DFT results

| Compound | Space group | System | Functional | Mean atomic volume [A^3/atom] | measured |
|---|---|---|---|---|---|
| WN | P63mc | -3.6% biaxial strain in the (0001) plane | DFT-PBEsol | 11.0 | unstrained WN (P-6m2): volume = 10.23 Å³/atom (diffraction) |
| GaAlO3 | R32 | - | DFT (LDA) | 8.9 | - |
| cubic CdCuGa4O8 | F-43m, cubic | - | MACE-MPA-0 (machine-learned potential) | 11.4 | - |
| tetragonal ScInN2 | P4/mmm, tetragonal | - | LAK | 12.4 | - |